Simulation summary

GaMg (Cmcm), (001) face, 10.3 Å thick by TM -> computed bandgap energy 0.00 eV
Al2Ga2Mn3O12Y (C2/m) by HSE06 (remark: not the ground state) -> computed bandgap energy 4.46 eV
BaBiY (I4/mmm), (001) face, 9.1 Å thick by optB88-vdW -> computed bandgap energy 0.00 eV
CuGa2Sc2 (P4/mbm), (100) face, 6.4 Å thick by HSE12s -> computed bandgap energy 0.00 eV
HfSi2 (P21/m) by HSE06 -> computed bandgap energy 0.00 eV; vs expt.: HfSi2 (Cmcm): band gap 0 eV (metallic, no gap)
cubic BiRb3, (110) face, 12.6 Å thick by HISS+SOC (remark: doubtful: the gap is so narrow that the bands may be crossed or inverted) -> computed bandgap energy 0.03 eV
Co2FeGa (Fm-3m) by HSE06 -> computed bandgap energy 0.00 eV; vs expt.: band gap 0 eV (metallic, no gap)
CaZnIn4, (110) film, about 13 Å thick (on the ordered crystal's own axes), with Mg for the outermost Ca by r2SCAN -> computed bandgap energy 0.00 eV
Hf3Zr2C2N3 (I4mm), (110) surface, 9.1 Å film by PBEsol -> computed bandgap energy 0.00 eV
LuPo2Tl (R-3m), (11-20) face, 8.8 Å thick by HSE06 -> computed bandgap energy 1.61 eV
AgCuF3 (Pnma) by HISS (remark: doubtful: the cells may differ in a second way, such as a distortion that only some of them made, so their differences needn't come from the stated change) -> computed bandgap energy 4.29 eV
CCuKSi (P4mm) by PBEsol0 -> computed bandgap energy 1.74 eV
As2O6Sr (P6_3/mcm), (10-11) face, 3.9 Å thick by HSE03 -> computed bandgap energy 5.15 eV
SrScSb (P4/nmm), (100) surface, 4.5 Å film by r2SCAN (remark: doubtful: the gap is so narrow that the bands may be crossed or inverted) -> computed bandgap energy 0.13 eV
ScZrCu4Ga2 (P-6m2), (11-20) surface, 10.4 Å film by PBEsol -> computed bandgap energy 0.00 eV
In2La4O (I4/mmm), (100) face, 4.9 Å thick by PBEsol -> computed bandgap energy 0.00 eV